First-principles data

Compound & Symmetry & Case & Method & Result & observed \\
\hline
FeRu3Al12 & Amm2 & -1.5% biaxial strain in the (001) plane & r2SCAN & energy relative to the unstrained cell 6.008 meV/atom; mean in-plane stress, positive in tension -3.833 GPa & - \\
zircon-type LuPO4 & I41/amd & - & PBEsol & volume 11.5 Å³ per atom & volume 11.45 Å³/atom (diffraction) \\
Ta2RuCo & P4/mmm & at a pressure of 4 GPa & SCAN & magnetic moment 0.00 μB per atom & - \\
Mn6CO2 & P-31m & at a pressure of 10 GPa & PBEsol & bulk modulus 203 GPa & - \\
CrRh & Pm-3m & - & PBEsol & bulk modulus 217 GPa & - \\
NbAlCo & P63/mmc & - & AM05 & volume 14.0 Å³ per atom & - \\
Ce2Cu2O2TeS & Imma & - & HSE06 & largest spin moment on one atom 0.964 μB & - \\
Mg2N & R-3m & - & r2SCAN+D3(BJ) & density of states within about 0.2 eV of the Fermi level 0.246 states/eV per atom; mean Fermi velocity 6.222 10⁵ m/s & - \\
BaRhTeO6 & P312 & - & TPSS & spin polarisation near the Fermi level -96.30 %; largest spin moment on one atom 0.565 μB & - \\
Sn2ZrSeTe5 & P3m1 & - & r2SCAN+D3(BJ) & volume 31.0 Å³ per atom & - \\
Au8Li & I4/mmm & cell parameters taken from Pt8Li & MACE-MPA-0 (machine-learned potential) & shear modulus (Hill average) 52.21 GPa; Young's modulus (Hill average) 147.4 GPa; elastic constant C11 374.7 GPa; elastic constant C12 208.9 GPa; elastic constant C13 260.2 GPa; elastic constant C33 309.2 GPa & - \\
Ag2Bi2ZrO4Se2 & I4/mmm & - & r2SCAN+D3(BJ) & hole mass (harmonic mean over directions) 0.566 m_e & - \\